Computed values

We ran HSE06 on L12 CrPt<sub>3</sub> (Pm-3m) and found that its magnetic moment is 0.66 μB/atom. In the lab, it shows a net moment of 0.63 μB/atom (from the magnetisation, on an annealed alloy).
We ran HSE06 on KRuO<sub>3</sub> (P2<sub>1</sub>/c) and found that its magnetic moment is 0.20 μB/atom.
We ran LDA on Fe<sub>5</sub>Ir (Cmmm) and found that its magnetic moment is 2.04 μB/atom.
We ran r2SCAN on the (100) facet of SrVCoP<sub>2</sub> (I-4m2) (d<sub>slab</sub> = 3.8 Å) and found that its magnetic moment is 0.79 μB/atom.